First-principles data

Task: estimate the PBEsol result for pyrite-type PtP2 (Pa-3).
Answer: Poisson's ratio (Hill) 0.238, polycrystalline P-wave velocity 6.269 km s⁻¹, v_t (polycrystal) 3.677 km s⁻¹ and Debye temperature from elastic wave velocities 488.0 K

Q: What does PBEsol give for orthorhombic ordered Zr0.25Ti0.75Si (Pmmm, #47)?
A: The average volume per atom is 15.0 Å³ per atom.

Task: estimate the PBEsol result for orthorhombic GeSiCSn (Pmm2, #25) (4.5 GPa).
Answer: cell length a 3.191 Å, unit-cell edge length b 3.920 Å, c-axis lattice parameter 5.456 Å, mass density 5.631 g cm⁻³ and mean NN distance 2.085 Å

Task: estimate the PBE0 result for 2H-Si0.5Ge0.5.
Answer: computed minimum vertical band gap 1.846 eV

Q: What does PBEsol give for tetragonal LaNiBN (P4/nmm, #129) (+2.4% biaxial strain in (110), no Poisson relaxation)?
A: The D(E) averaged from about 0.2 eV below to about 0.2 eV above E_F is 0.457 states/eV per atom, the ΔE vs. the undeformed cell is 16.14 meV per atom and the mean biaxial stress (tension positive) is 8.077 GPa.

Q: What does LDA give for orthorhombic Ag3Cu3Sb2 (Pmm2, #25)?
A: The D(E) averaged from about 0.2 eV below to about 0.2 eV above E_F is 0.274 states/eV per atom.

Q: What does PET-OMAD-S (machine-learned potential) give for Ta4WVC6 (P3m1)?
A: The polycrystalline shear modulus in the Voigt-Reuss-Hill approximation is 159.9 GPa, the E_Hill is 409.6 GPa, the elastic tensor component C11 is 514.8 GPa, the elastic tensor component C12 is 187.0 GPa, the elastic tensor component C13 is 234.8 GPa and the elastic tensor component C33 is 456.5 GPa.

Task: estimate the PET-OMat-S (machine-learned potential) result for trigonal W2Ta (P-3m1, #164) (remark: without LO-TO splitting).
Answer: highest optical phonon frequency at Γ 183 cm⁻¹

Task: estimate the HSE06 result for monoclinic CdMnTe2 (Cm, #8) (+1.5% uniaxial strain parallel to [100]).
Answer: net magnetization 0.00 μ_B/atom

Task: estimate the PET-OMAD-S (machine-learned potential) result for 4H-SiC (P63mc).
Answer: total energy with respect to the P3m1 structure -206.5 meV per atom

Task: estimate the PET-OMat-S (machine-learned potential) result for Zr5CN4 (R-3m).
Answer: polycrystalline shear modulus in the Voigt-Reuss-Hill approximation 136.7 GPa, E_Hill 342.8 GPa, elastic tensor component C11 410.2 GPa, elastic tensor component C12 135.4 GPa, elastic tensor component C13 153.9 GPa and elastic tensor component C33 381.7 GPa

Q: What does PBEsol give for Sn4C3Ge (P3m1) (-1.5% biaxial strain in the (11-20) plane)?
A: The cell length a is 3.642 Å, the c-axis lattice parameter is 12.49 Å, the mass density is 6.648 g cm⁻³, the mean NN distance is 2.226 Å, the smallest first-neighbour distance of carbon is 2.173 Å and the longest C bond length in the first coordination shell is 2.227 Å.

Q: What does MACE-MPA-0+D3(BJ) (machine-learned potential) give for trigonal MnZn4S5 (P3m1, #156) (-2.4% biaxial strain in (11-20), no Poisson relaxation)?
A: The ΔE vs. the undeformed cell is 12.67 meV per atom and the mean biaxial stress (tension positive) is -4.519 GPa.

Q: What does r2SCAN give for monoclinic ordered Mg0.25Cd0.75S0.375Se0.625 (Cm, #8)?
A: The enthalpy of formation is -0.95 eV/atom.

Q: What does Stillinger-Weber (force field) give for wurtzite CdTe (+1.5% uniaxial strain parallel to [1-100])?
A: The average volume per atom is 34.7 Å³ per atom.
In the lab, unstrained CdTe (F-43m) shows a volume of 34.01 Å³/atom (diffraction).

Q: What does GW (G₀W₀@PBE) give for trigonal YAl5N6 (P-3m1, #164) (constrained to the YGa5N6 lattice)?
A: The computed energy gap is 1.52 eV.

Task: estimate the PET-OMat-S (machine-learned potential) result for hexagonal Ca3Ag3P2Bi (P-6, #174).
Answer: K_0 55 GPa

Task: estimate the PBE result for rhombohedral ordered CdSn0.5Ge0.5O3 (R3, #146) (constrained to the Zn2SnGeO6 lattice).
Answer: m_e* 0.22 m₀

Q: What does PBEsol give for a two-dimensional (2D) nanosheet of ZnGeCl6?
A: The lowest optical phonon frequency at Γ (imaginary shown as negative) is 70.02 cm⁻¹.

Q: What does PBE give for orthorhombic ordered Ga0.75Al0.25P0.25As0.75 (Amm2, #38)?
A: The computed minimum vertical band gap is 0.687 eV.

Task: estimate the PBE result for hexagonal ordered W0.5Mo0.5S2 (P-6m2, #187) (under biaxial strain of +1.5% in the (0001) plane).
Answer: directional harmonic mean hole mass ⟨1/m_h*⟩⁻¹ 0.623 m₀

Q: What does PBE+SOC give for orthorhombic K2Sr8Si3S5 (Fmm2, #42) (remark: doubtful: the average over energy may be far from the value at the Fermi level itself, and can even change the other way)?
A: The D(E) averaged from about 0.4 eV below to about 0.4 eV above E_F is 0.471 states/eV per atom.

Task: estimate the PBE0@PBE result for ZrSiO4 (I-4m2).
Answer: computed energy gap 6.01 eV
Experimentally, ZrSiO4 (amorphous) has a band gap of 6.0 eV.

Task: estimate the LDA result for rhombohedral CoNi3 (R-3m, #166) (+3% biaxial strain in (0001), no Poisson relaxation).
Answer: D(E) averaged from about 0.2 eV below to about 0.2 eV above E_F 1.347 states/eV per atom, mean magnitude of the group velocity on the Fermi surface 2.677 10⁵ m/s, near-E_F spin polarization -73.64 %, highest spin magnetic moment among all atomic sites 1.589 Bohr magnetons, ΔE vs. the undeformed cell 32.01 meV per atom and mean biaxial stress (tension positive) 15.86 GPa
As measured, unstrained CoNi3 (Fm-3m) has an ordered moment of 1.9 μB (for Co, neutron diffraction).

Task: estimate the PBE result for a sheet of W2MoTe6.
Answer: ionization potential (IP) 4.74 eV

Task: estimate the r2SCAN result for orthorhombic ordered Cd0.75Zn0.25Se (Pmc21, #26).
Answer: total energy with respect to the P21-ordered phase -1.215 meV per atom

Q: What does GFN1-xTB (tight binding) give for rhombohedral ordered GaP0.8As0.2 (R3m, #160)?
A: The K_0 is 66 GPa.

Q: What does HSE06@PBE give for a two-dimensional (2D) nanosheet of WTe2 (+1.6% in-plane uniaxial strain perpendicular to the shortest lattice vector)?
A: The computed minimum vertical band gap is 1.568 eV.

Task: estimate the SevenNet-l3i5 (machine-learned potential) result for rhombohedral Hf8C5 (R-3m, #166).
Answer: elastic tensor component C44 79.83 GPa, Poisson's ratio (Hill) 0.280, polycrystalline P-wave velocity 4.787 km s⁻¹, v_t (polycrystal) 2.645 km s⁻¹ and Debye temperature from elastic wave velocities 351.8 K

Q: What does HSE06@PBE give for tetragonal La2ReO5 (I4/m, #87)?
A: The computed energy gap is 2.26 eV.

Q: What does r2SCAN give for wurtzite CdO (P63mc)?
A: The average volume per atom is 16.5 Å³ per atom.
Measurements on CdO (Fm-3m) find a volume of 12.95 Å³/atom (diffraction).

Q: What does r2SCAN give for high quartz (SiO2) (under biaxial strain of -1.2% in the (10-10) plane)?
A: The m_e* is 0.53 m₀.
In the lab, SiO2 (amorphous) shows an electron mass of 0.5 m_e (film, tunnelling effective mass, thermally grown thin oxide, Fowler-Nordheim tunnelling).